* ε-iron monosilicide: DFT (PBE) (remark: doubtful: it includes the strain energy of another functional's geometry) E$_{form}$ -0.50 eV atom⁻¹ [experiment: formation enthalpy -19.2 kcal/mol (FeSi type)]
* InGaO3 in Cm, +3.6% biaxial strain in the (001) plane: PET-OMat-S+D3(BJ) (machine-learned potential) volume per atom 13.0 Å3/atom [experiment: unstrained InGaO3 (P63/mmc): volume 11.42 Å³/atom (diffraction)]
* Rh-Al compound RhAl$_3$ in Pm$\bar{3}$m, uniaxially strained by +1% along [111]: DFT (PBEsol) density of states within about 0.2 eV of the Fermi energy 0.315 states/eV per atom, average Fermi velocity 6.182 10⁵ m/s, strain energy per atom 0.581 meV atom⁻¹, uniaxial stress (tension positive) 1.315 GPa
* Cd$_2$ZnCl$_6$ (cadmium zinc chloride), two-dimensional crystal, +1.2% equibiaxial in-plane strain: WC strain energy per atom 1.631 meV atom⁻¹, mean in-plane stress (σ$_{xx}$ + σ$_{yy}$)/2 (negative in compression) 0.548 N/m
* orthorhombic Ti4MoCN4 in No. 44: SevenNet-0 (machine-learned potential) softest optical mode frequency at q = 0 (negative if unstable) 88.58 cm⁻¹
* Cd$_3$Al$_2$SnO$_8$ (cadmium aluminum tin oxide) in Cm: DFT (r2SCAN) calculated E$_g$ (direct) 1.519 eV
* SnSi3C2Ge2 in Pmm2: rev-vdW-DF2 density of states within about 0.2 eV of the Fermi energy 0.213 states/eV per atom
* tetragonal Au2ZnGeS4 in I-42m, at 6 GPa: DFT (PBE) volume per atom 20.3 Å3/atom
* YGaN$_2$ (yttrium gallium nitride) in P4/mmm: PET-OMat-S (machine-learned potential) softest optical mode frequency at q = 0 (negative if unstable) -246.6 cm⁻¹
* W$_6$ZnSiSe$_6$ in P$\bar{6}$, uniaxially strained by +1.5% along [0001]: DFT (PBE) mean transverse normal strain -0.463 %
* CsAgCoF$_4$ (cesium silver cobalt fluoride) in P2$_1$/c: DFT (r2SCAN) net magnetization 0.43 Bohr magnetons per atom
* In2GeSiO7 in Cm: DFT (r2SCAN) calculated bandgap 3.19 eV
* Fe$_5$B$_2$Si in I4/mcm, uniaxially strained by +1.5% along [001]: RPBE density of states within about 0.4 eV of the Fermi energy 0.815 states/eV per atom, near-E$_F$ spin polarization -41.01 %, largest atomic spin magnetic moment 2.114 μ_B
* Mg$_2$AsO$_5$ in Pnnm, uniaxially strained by -3% along [010]: SevenNet-0 (machine-learned potential) volume per atom 13.5 Å3/atom
* TiHfSi in P63/mmc, +2.4% biaxial strain in the (0001) plane, other dimensions held: PET-OMAD-S (machine-learned potential) (remark: without LO-TO splitting) highest-frequency Γ mode without LO–TO splitting 309 cm⁻¹
* wurtzite magnesium telluride: MACE-MPA-0 (machine-learned potential) volume per atom 34.5 Å3/atom [experiment: volume 32.42 Å³/atom (diffraction)]
* monoclinic hafnium oxide: vdW-DF-C09 volume per atom 11.4 Å3/atom [experiment: volume 11.53 Å³/atom (diffraction)]
* ordered Hg$_{0.25}$Zn$_{0.75}$Se in P3m1: DFT (r2SCAN) volume per atom 24.3 Å3/atom
* zirconium silicate (ZrSiO$_4$) in F$\bar{4}$3m: DFT (PBE) softest optical mode frequency at q = 0 (negative if unstable) 47.12 cm⁻¹, mean high-frequency relative permittivity 2.311, zero-frequency electronic refractive index (directional average) 1.520, extraordinary minus ordinary refractive index 0.000 [experiment: ZrSiO4 (zircon): refractive index 1.923 (at 589 nm, 293 K, birefringent crystal); ZrSiO4 (zircon, I41/amd): electronic permittivity 3.84 (above 10^12 Hz), size of the birefringence 0.059 (high-type zircon)]
* ordered HgS$_{0.5}$Se$_{0.5}$ in P3m1, -0.75% equibiaxial strain in (0001): DFT (PBE) strain energy per atom 0.999 meV atom⁻¹, ⟨σ$_∥$⟩ (tension positive) -0.600 GPa
* fluorite-type lanthanum dihydride in Fm$\bar{3}$m, +1.5% axial strain along [001] at fixed cross-section: DFT (PBE) density of states within about 0.2 eV of the Fermi energy 0.319 states/eV per atom, average Fermi velocity 5.122 10⁵ m/s, strain energy per atom 0.888 meV atom⁻¹, uniaxial stress (tension positive) 1.274 GPa
* Co-Ni-Cu compound Co$_2$NiCu$_2$ in P3m1, +1.5% axial strain along [0001] at fixed cross-section: DFT (PBEsol) (remark: doubtful) density of states within about 0.2 eV of the Fermi energy 0.853 states/eV per atom, near-E$_F$ spin polarization -61.24 %, strain energy per atom 2.616 meV atom⁻¹
* SnGe$_6$C in P3m1: DFT (LDA) volume per atom 20.9 Å3/atom
* cubic silver oxide in Pn$\bar{3}$m, uniaxially strained by +0.75% along [110]: PET-MAD-S 1.6 (machine-learned potential) (remark: without LO-TO splitting) highest-frequency Γ mode without LO–TO splitting 546 cm⁻¹ [experiment: unstrained Ag2O (Pn-3m): highest zone-centre phonon 540 cm⁻¹ (powder, 300 K, far-infrared absorption)]
* aluminum fluoride (AlF$_3$) in Pm$\bar{3}$m: r2SCAN+SOC bulk modulus B$_0$ 141 GPa [experiment: AlF3 (R-3c): bulk modulus 53.06 GPa (powder, 295 K, diamond-anvil X-ray diffraction)]
* ordered Hf$_{0.5}$Zr$_{0.5}$O$_2$ in Cmmm, (001) in-plane biaxial strain of +1.5%, no out-of-plane cell relaxation: GW (G0W0 from PBE) calculated bandgap 5.02 eV
* SiTi in Fm$\bar{3}$m: CHGNet 0.3.0 (machine-learned potential) (remark: without LO-TO splitting) highest-frequency Γ mode without LO–TO splitting 455 cm⁻¹
* MgCd$_2$Te$_3$ (magnesium cadmium telluride) in P3m1, uniaxially strained by +1.2% along [11$\bar{2}$0]: HSE06@PBE calculated E$_g$ (direct) 1.762 eV
* Ba$_3$ZrPb$_2$O$_9$ (barium zirconium lead oxide) in P4/mmm: revPBE calculated bandgap 0.00 eV
* NiCu2 in I4/mmm: DFT (PBEsol) (remark: doubtful) density of states within about 0.2 eV of the Fermi energy 0.599 states/eV per atom
* ordered Sn$_{0.5}$Si$_{0.5}$O$_2$ in P2$_1$, uniaxially strained by +2.4% along [100]: MACE-MPA-0 (machine-learned potential) volume per atom 16.0 Å3/atom
* D022 VNi$_3$: PW91 density of states within about 0.2 eV of the Fermi energy 0.705 states/eV per atom, average Fermi velocity 2.620 10⁵ m/s